Calculated properties

GW (G₀W₀@PBE) predicts that MgZnO2 in P4/mmm (-3% uniaxial strain along [100]) has a calculated smallest direct gap of 4.619 eV. Experiment gives MgZnO2 (alloy, P63mc) a band gap of 4.5 eV (film). PBEsol gives a 2D sheet of GaAsSe2Te (remark: doubtful) an electron affinity of 5.3 eV. PBE predicts that a 2D sheet of InCr2FeO4Cl4 (remark: not the ground state) has a lattice constant a of 3.905 Å, a lattice constant b of 6.675 Å, a mean distance to the nearest neighbour of 2.152 Å and a height between the outermost atoms of 5.325 Å. PBEsol gives Au4Pb2P3Sb in Cm, #8 (+2% strain applied along the [100] axis) a density of states within about 0.2 eV of the Fermi level of 0.345 states/eV per atom, an energy relative to the unstrained cell of 3.338 meV/atom and a uniaxial stress, positive in tension of 2.420 GPa. EAM (force field) predicts that Ta2WMo2 in I4mm, #107 has a volume of 17 Å³/atom. HSE06 predicts that HfSn3O8 in Pmmm, #47 has a calculated smallest direct gap of 2.443 eV. PBEsol gives Ba2Si in Fm-3m, #225 ((001) plane strained biaxially by -0.75%) a volume of 40 Å³/atom. revPBE+D3(BJ) predicts that chalcopyrite LiInTe2 ((001) plane strained biaxially by +4.5%) has a calculated smallest direct gap of 1.389 eV. In the lab, unstrained LiInTe2 (tetragonal, I-42d) shows a band gap of 1.5 eV (direct). LDA gives Sc3Ga3WO12 in R3, #146 a calculated smallest direct gap of 3.280 eV. PBE gives AgAlSeTe in Cc, #9 ((001) plane strained biaxially by -2.4%) a longest distance from Ag to its first shell of neighbours of 2.778 Å and a strain normal to the (001) plane of 3.208 %. SevenNet-l3i5 (machine-learned potential) predicts that RuCrCN in P63mc, #186 has a volume of 10 Å³/atom. LDA predicts that zinc-blende GaSb (constrained to the AlSb lattice) has a longitudinal speed of sound in a polycrystal of 4.101 km/s, a transverse speed of sound in a polycrystal of 2.433 km/s and an elastic Debye temperature of 262.9 K. Measurements on unstrained GaSb (F-43m) find a longitudinal speed of sound of 4.3 km/s, a transverse speed of sound of 2.52 km/s and a Debye temperature of 265 K. WC gives cubic ScPb2TaO6 a calculated band gap of 2.4 eV. LDA gives BaCu3O4 in Cmmm, #65 ((001) plane strained biaxially by +1%) a calculated band gap of 0.0 eV. PBE gives periclase (MgO) ((001) plane strained biaxially by +1%) (remark: without LO-TO splitting) a highest zone-center phonon of 389 cm-1. Experimentally, unstrained MgO (rocksalt, Fm-3m) has a highest zone-centre phonon of 396 cm⁻¹ (single crystal, 300 K, infrared spectroscopic ellipsometry). PBE gives BaBF4I in F-43m, #216 a formation energy of -2.8 eV/atom. PBE gives rock-salt InN in Fm-3m a volume of 13 Å³/atom. Experimentally, InN (P63mc) has a volume of 15.39 Å³/atom (diffraction). PBE gives AlGa4PAs4 in Cm, #8 a formation energy of -0.4 eV/atom. PBEsol predicts that InGaAl2O6 in R3 has a volume of 10 Å³/atom. PBEsol gives Au2Ag3Pd3In2 in Pm (Pm order with 67% unlike pairs) a volume of 17 Å³/atom. SevenNet-0 (machine-learned potential) gives half-Heusler MnPtSn in F-43m (-1% biaxial strain in the (111) plane) an energy relative to the unstrained cell of 1.301 meV/atom and a mean in-plane stress, positive in tension of -1.027 GPa. RPBE predicts that rock-salt HfN in Fm-3m has a density of states within about 0.2 eV of the Fermi level of 0.318 states/eV per atom and a mean Fermi velocity of 10.48 10⁵ m/s. r2SCAN predicts that Co2Ni2SiGe3 in Pm, #6 has a mean distance from the Co site to its 10 nearest neighbours of 2.510 Å. PBEsol gives B5NP4 in Cm, #8 (-3% strain applied along the [010] axis) a longest distance from P to its first shell of neighbours of 1.997 Å and a mean transverse strain of 0.363 %. HSE06@PBE predicts that GaB3N3P in Pmm2, #25 has a calculated smallest direct gap of 2.512 eV. PBE+D3(BJ) gives SnSSe in R3m, #160 (constrained to the WSSe lattice) a mean distance to the nearest neighbour of 2.648 Å and a mean distance from the Sn site to its 6 nearest neighbours of 2.698 Å. PBE0@PBE gives CdPO3 in R3, #146 (uniaxial ε_[0001] = +2.4%, ε⊥ = 0) a calculated smallest direct gap of 3.272 eV. PBE predicts that YGaN2 in P3m1, #156 has a formation energy of -0.8 eV/atom. LDA predicts that SiGe in P63/mmc has a volume of 17 Å³/atom. LDA predicts that Ba2RuTaO6 in P4/mmm has a density of 8.497 g/cm³, a mean distance to the nearest neighbour of 2.128 Å, a lattice constant a of 4.007 Å and a mean distance from the Ru site to its 6 nearest neighbours of 2.011 Å. PBEsol gives CaIr2 in Fd-3m (on the lattice of SrIr2) a lowest optical phonon at the zone centre (negative if imaginary) of 17.25 cm⁻¹. r2SCAN predicts that CuIn2Al3O8 in Cm has a largest spin moment on one atom of 0.070 μB.